DFT results

1. InScN$_{2}$ (Pna2$_{1}$, orthorhombic): DFT (PBEsol) computed E$_{gap}$ 2.00 eV
2. TiTaPt$_{2}$Si$_{4}$ (P2/m, monoclinic): DFT (PBEsol) (remark: doubtful: it includes the strain energy of another functional's geometry) formation energy per atom -0.58 eV/atom
3. MoReS$_{4}$ (P-6m2, hexagonal): SCAN near-Fermi-level density of states (DOS, window half-width ≈ 0.2 eV) 0.554 states/eV per atom
4. BC8 C, (110) biaxial strain, ε = +2.4%: r2SCAN meta-GGA V/N 5.9 Å3/atom; vs experiment: unstrained C (Fd-3m): volume = 5.67 Å³/atom (293 K, diffraction)
5. BaWO$_{4}$ (I4$_{1}$/a, tetragonal), under 6 GPa pressure: r²SCAN+rVV10 (remark: doubtful) hole effective mass m$_{h}$* harmonically averaged over directions 2.623 m_e
6. Pt$_{2}$ReGa (Fm-3m, cubic): DFT (PBEsol) lowest zone-center optical phonon frequency (negative if imaginary) 61.17 cm⁻¹
7. InGa$_{2}$AlSe$_{6}$ (R3, rhombohedral), -3% strain applied along the [0001] axis: DFT (PBEsol) (remark: doubtful: the k-mesh, or the interpolation on it, may be too coarse) near-Fermi-level density of states (DOS, window half-width ≈ 0.2 eV) 0.013 states/eV per atom
8. CdGeN$_{2}$ (P2$_{1}$/c, monoclinic): DFT (PBE) average of the 4 shortest interatomic distances from the Cd site 2.270 angstrom
9. MnCoB8 (P2/m): DFT (PBE) magnetic moment 0.11 μB/atom
10. NaLiAl$_{2}$O$_{4}$ (Pc, monoclinic), (100) biaxial strain, ε = +2%: MACE-MPA-0 (machine-learned potential) strain energy E$_{s}$ 2.962 meV/atom, average in-plane stress (σ$_{xx}$ + σ$_{yy}$)/2 (tensile > 0) 1.679 GPa
11. bütschliite K$_{2}$CaC$_{2}$O$_{6}$, +4.5% strain applied along the [1-100] axis: MACE-MPA-0+D3(BJ) (machine-learned potential) strain energy E$_{s}$ 8.749 meV/atom, axial stress under uniaxial loading (tensile positive) 4.460 GPa
12. Na3LiS4 (P3m1), +2% biaxial strain in the (0001) plane: DFT (PBEsol) strain energy E$_{s}$ 3.357 meV/atom, average in-plane stress (σ$_{xx}$ + σ$_{yy}$)/2 (tensile > 0) 1.484 GPa